DFT results

linear response in r²SCAN predicts that Y$_{2}$GeSi$_{2}$ (#71) has an electron-phonon coupling λ of 0.34. DFT-HSE06 predicts that cadmium selenocyanate (#14) has a theoretical least direct gap of 3.75 eV. DFT-r2SCAN predicts that HfTaC$_{2}$ (#166) has a net magnetic moment of 0.00 μB per atom. DFT-r2SCAN predicts that Na5Al3F14 (P4/mnc) has a volume of 11.4 Å³ per atom. Experimentally, Na5Al3F14 (P4/mnc) has a volume of 11.63 Å³/atom (diffraction). r²SCAN+rVV10 predicts that NiPtSi$_{2}$Se$_{2}$ (#6) has a formation energy of -0.51 eV per atom. DFT-PBEsol gives Ca$_{3}$AgAl$_{5}$ (#164) a net magnetic moment of 0.00 μB per atom. DFT-HSE06 predicts that YCd$_{2}$SbO$_{6}$ (#146) has a net magnetic moment of 0.00 μB per atom. the Wannier-Mott model (on r²SCAN's masses and permittivity) predicts that CuGa2S3Br (Cm) has a radius of the exciton by the Wannier-Mott model of 16.6 Å and a binding energy of the exciton by the Wannier-Mott model of 0.075 eV. r²SCAN+rVV10 predicts that lead metaniobate (#162) has a formation energy of -2.61 eV per atom. DFT-HSE06 gives sodium sulphate (#5) a theoretical least direct gap of 6.95 eV and a density of 2.41 g/cm³. Measurements on Na2SO4 (thenardite, Fddd) find a density of 2.68 g/cm³. r²SCAN+rVV10 gives Zn2(NH2)F3 (P2221) a shear modulus of 8.5 GPa and a Young's modulus of 22.7 GPa. a learned potential, at 300 K with vibrations, on a structure that the potential relaxed and DFT didn't predicts that Cs$_{2}$RbAlF$_{6}$ (#225) has a volume at 300 K with vibrations by a learned potential of 18.46 Å³ per atom. anisotropic Eliashberg theory in PBEsol gives Ag$_{2}$Pb$_{3}$Bi (#42) a superconducting temperature by anisotropic Eliashberg theory of 2.6 K. r²SCAN+rVV10 predicts that Ba3Th3Sb2As4 (P-3m1) has a formation energy of -1.47 eV per atom. DFT-r2SCAN predicts that Cd$_{3}$In (#221) has a formation energy of 0.03 eV per atom. optB86b-vdW gives MgSeI$_{6}$ (#149) a volume of 37.2 Å³ per atom. DFT-r2SCAN predicts that Zr$_{2}$ReTc$_{3}$ (#166) has a logarithmic mean energy of the phonons that couple in r2SCAN of 13.2 meV, a London penetration depth without defects in r2SCAN of 65 nm, a coherence length without defects in r2SCAN of 7 nm, a spread of the superconducting gap over the Fermi surface in r2SCAN of 32 % and a product of λ and the phonons' mean square energy in r2SCAN of 436 meV². DFT-r2SCAN predicts that half-Heusler NbIrGe (#216) has a density of 11.08 g/cm³, an energy above competing phases of -203 meV/atom and a cohesive energy of 6.52 eV/atom. DFT-r2SCAN predicts that Ca2MgAsN (Ima2) has a formation energy of -1.16 eV per atom. DFT-HSE06 gives Li3Sc(BO3)2 (P1) a theoretical band gap of 6.71 eV. DFT-r2SCAN gives Mg$_{3}$AsH (#221) a density of 2.98 g/cm³, a cohesive energy of 2.13 eV/atom and a states at Fermi level of 0.335 per eV per atom. rev-vdW-DF2 predicts that K$_{4}$H$_{3}$(OH) (#38) has a theoretical least direct gap of 3.24 eV. DFT-HSE06 gives Hg$_{3}$ZrTe$_{2}$Br$_{6}$ (#15) a theoretical least direct gap of 3.03 eV. DFT-r2SCAN predicts that Rb$_{3}$GaF$_{6}$ (#225) has a net magnetic moment of 0.00 μB per atom.